Calculated properties

- orthorhombic C₅GeSi₄Sn₂ (Pmm2, no. 25), 15 GPa: HSE06 theoretical band gap 0.0 eV
- trigonal ordered Cd₀.₅Zn₀.₅Se (P3m1, no. 156), under biaxial strain of -3.6% in the (0001) plane, other dimensions fixed: PET-OMat-S+D3(BJ) (machine-learned potential) E(ε) − E(0) 27.17 meV atom⁻¹, mean in-plane stress (negative in compression) -5.100 GPa
- tetragonal Ga₂InP₄Ti (P4̄2m, no. 111), constrained to the InGa₂AlP₄ lattice: PBEsol net spin moment 0.1 Bohr magnetons per atom
- Re5Fe (Cmmm): PET-OMat-S (machine-learned potential) volume per atom 14 Å^3/atom
- orthorhombic In₂Ir₂PdZnZr₃ (Amm2, no. 38): r2SCAN ΔE_f -0.8 eV/atom
- tetragonal Mn₂WZn (P4/mmm, no. 123): r2SCAN (remark: doubtful) ΔE_f 0.1 eV/atom
- MoRu5 (Cmmm): LDA DOS near E_F (about ±0.2 eV) 1.057 states/eV per atom
- trigonal Cl₂Co (P3̄m1, no. 164): HSE06 net spin moment 1.0 Bohr magnetons per atom
- trigonal AsITe (P3m1, no. 156): evGW0@r2SCAN theoretical E_g^dir 1.734 eV
- cubic RuTa₃ (Pm3̄n, no. 223): LDA (VWN) theoretical band gap 0.0 eV
- tetragonal zircon BiO₄V, +2.25% strain applied along the [001] axis: HSE06 volume per atom 14 Å^3/atom [observed: unstrained BiO4V (I41/amd): volume = 14.63 Å³/atom (diffraction)]
- PbHOBr (P63mc): PBEsol θ_D from the mean sound velocity 169.7 K
- trigonal V₂W₇ (P3̄m1, no. 164): PBEsol+DMFT maximum PM-phase persistent d-shell moment 0.082 μB, largest instantaneous d-shell magnetic moment 1.790 μB, mass enhancement m*/m 1.072
- monoclinic CoCuInSb (P2/m, no. 10), +1.6% [010] uniaxial strain, lateral dimensions fixed: mBEEF DOS near E_F (about ±0.2 eV) 0.469 states/eV per atom
- O₂Ti-B, shear strain of +6.75% between the [001] and [010] directions: GFN1-xTB (tight binding) (remark: doubtful) hole effective mass m_h* harmonically averaged over directions 2.607 m_0 [observed: unstrained O2Ti (anatase, I41/amd): hole mass = 0.8 m_e]
- tetragonal Al₂Co₄MoTa (P4/mmm, no. 123), +1.5% biaxial strain parallel to (001): MACE-MPA-0 (machine-learned potential) volume per atom 13 Å^3/atom